{"compound": "Fe2TeO6", "space_group": "P42/mnm", "method": "r²SCAN", "length of lattice vector a [angstrom]": 4.627, "unit-cell parameter c [angstrom]": 9.094, "measured": "a = 4.606, c = 9.092 Å (diffraction)"}